When NaBr (Fm-3m) (on the lattice of NaCl) is calculated with GW (G₀W₀@PBE), the calculated lowest direct band-gap energy E_dir is 7.197 eV. When unstrained NaBr (NaCl structure, Fm-3m) is measured, the band gap is 7.5 eV. We ran r2SCAN meta-GGA on NiSr₂TeO₆ (I4/m, #87) (+0.5% [001] uniaxial strain) (remark: not the ground state) and found that its average volume per atom is 12.4 Å³/atom. Experimentally, unstrained NiSr2TeO6 (C2/m) has a volume of 12.34 Å³/atom (diffraction).